## CdMg₃S₃Te (P3m1)
DFT-PBEsol results
elastic tensor component C13: 37.06 GPa
elastic tensor component C33: 76.52 GPa
elastic tensor component C44: 12.61 GPa
Poisson's ratio (Voigt–Reuss–Hill average): 0.364
v_L (polycrystal): 4.633 km s⁻¹
transverse acoustic velocity v_T in polycrystalline form: 2.142 km s⁻¹

## Al₄Se₃S (P3m1)
PBE+D3(BJ) results
elastic tensor component C13: 10.08 GPa
elastic tensor component C33: 35.44 GPa
elastic tensor component C44: 8.90 GPa

## Zn₅Se₂Te₃ (I-4m2)
DFT-PBE results
elastic tensor component C13: 37.25 GPa
elastic tensor component C33: 67.61 GPa
elastic tensor component C44: 30.86 GPa
Poisson's ratio (Voigt–Reuss–Hill average): 0.287
v_L (polycrystal): 3.870 km s⁻¹
transverse acoustic velocity v_T in polycrystalline form: 2.117 km s⁻¹

## wurtzite gallium monoarsenide
DFT-r2SCAN results
elastic tensor component C13: 27.16 GPa
elastic tensor component C33: 174.8 GPa
elastic tensor component C44: 37.12 GPa
Poisson's ratio (Voigt–Reuss–Hill average): 0.236
Vickers hardness (empirical model): 7.042 GPa
v_L (polycrystal): 5.058 km s⁻¹
experimental value: GaAs (F-43m): Poisson's ratio = 0.24, Knoop hardness = 7.35 GPa (Knoop microindentation), longitudinal speed of sound = 5.09 km/s (298 K)

## ScSb₃Se₄Te₂ (R3m)
DFT (LDA) results
elastic tensor component C13: 24.58 GPa
elastic tensor component C33: 51.89 GPa
elastic tensor component C44: 24.85 GPa
Poisson's ratio (Voigt–Reuss–Hill average): 0.249

## ZnSiN2 (P3m1)
DFT (LDA) results
elastic tensor component C13: 101.1 GPa
elastic tensor component C33: 433.1 GPa
elastic tensor component C44: 78.37 GPa
Poisson's ratio (Voigt–Reuss–Hill average): 0.283
v_L (polycrystal): 8.203 km s⁻¹
transverse acoustic velocity v_T in polycrystalline form: 4.512 km s⁻¹

## Sr₆GaN₅ (strontium gallium nitride) (P6₃/mcm)
DFT-PBE results
elastic tensor component C13: 24.48 GPa
elastic tensor component C33: 126.4 GPa
elastic tensor component C44: 16.24 GPa
Poisson's ratio (Voigt–Reuss–Hill average): 0.300
v_L (polycrystal): 4.734 km s⁻¹
transverse acoustic velocity v_T in polycrystalline form: 2.528 km s⁻¹

## Ga2Al3P4As (R3m)
DFT-PBEsol results
elastic tensor component C13: 42.49 GPa
elastic tensor component C33: 163.4 GPa
elastic tensor component C44: 41.01 GPa
Poisson's ratio (Voigt–Reuss–Hill average): 0.262
Vickers hardness (empirical model): 7.056 GPa
v_L (polycrystal): 6.582 km s⁻¹

## Li₆ZnS₄ (lithium zinc sulfide) (P6₃mc)
DFT-PBEsol results
elastic tensor component C13: 21.22 GPa
elastic tensor component C33: 76.05 GPa
elastic tensor component C44: 15.34 GPa
Poisson's ratio (Voigt–Reuss–Hill average): 0.351
v_L (polycrystal): 5.162 km s⁻¹
transverse acoustic velocity v_T in polycrystalline form: 2.470 km s⁻¹

## InGa2B2N5 (I-4m2)
DFT-PBEsol results
elastic tensor component C13: 162.7 GPa
elastic tensor component C33: 421.5 GPa
elastic tensor component C44: 145.0 GPa
Poisson's ratio (Voigt–Reuss–Hill average): 0.262
v_L (polycrystal): 8.154 km s⁻¹
transverse acoustic velocity v_T in polycrystalline form: 4.631 km s⁻¹

## CsGaF₄ (cesium gallium fluoride) (I-4m2)
DFT (LDA) results
elastic tensor component C13: 28.72 GPa
elastic tensor component C33: 42.70 GPa
elastic tensor component C44: 21.47 GPa
Poisson's ratio (Voigt–Reuss–Hill average): 0.353
v_L (polycrystal): 3.305 km s⁻¹
transverse acoustic velocity v_T in polycrystalline form: 1.575 km s⁻¹

## AuPt (P4/mmm)
DFT-PBEsol results
elastic tensor component C13: 203.1 GPa
elastic tensor component C33: 259.4 GPa
elastic tensor component C44: 50.08 GPa
Poisson's ratio (Voigt–Reuss–Hill average): 0.417
v_L (polycrystal): 3.709 km s⁻¹
transverse acoustic velocity v_T in polycrystalline form: 1.399 km s⁻¹

## hcp titanium
DFT-PBE results
elastic tensor component C13: 75.47 GPa
elastic tensor component C33: 189.0 GPa
elastic tensor component C44: 43.33 GPa
Poisson's ratio (Voigt–Reuss–Hill average): 0.320
v_L (polycrystal): 6.128 km s⁻¹
transverse acoustic velocity v_T in polycrystalline form: 3.150 km s⁻¹
experimental value: C13 = 69 GPa (hcp), C33 = 181 GPa (hcp alpha, single crystal, ultrasonic), C44 = 46.5 GPa (experimental value quoted from Landolt-Börnstein), Poisson's ratio = 0.32 (polycrystal, 295 K), longitudinal speed of sound = 6.3 km/s, transverse speed of sound = 3.12 km/s (commercially pure)

## HfZrN₂F₂ (P-4m2)
DFT-PBEsol results
elastic tensor component C13: 105.0 GPa
elastic tensor component C33: 458.6 GPa
elastic tensor component C44: 45.07 GPa

## Al2SbAs (P-4m2)
DFT-PBE results
elastic tensor component C13: 41.38 GPa
elastic tensor component C33: 88.08 GPa
elastic tensor component C44: 42.08 GPa
Poisson's ratio (Voigt–Reuss–Hill average): 0.255
Vickers hardness (empirical model): 5.044 GPa
v_L (polycrystal): 5.112 km s⁻¹

## TaNbCN (P3m1)
DFT-PBEsol results
elastic tensor component C13: 221.0 GPa
elastic tensor component C33: 395.4 GPa
elastic tensor component C44: 23.65 GPa
Poisson's ratio (Voigt–Reuss–Hill average): 0.426
v_L (polycrystal): 5.432 km s⁻¹
transverse acoustic velocity v_T in polycrystalline form: 1.953 km s⁻¹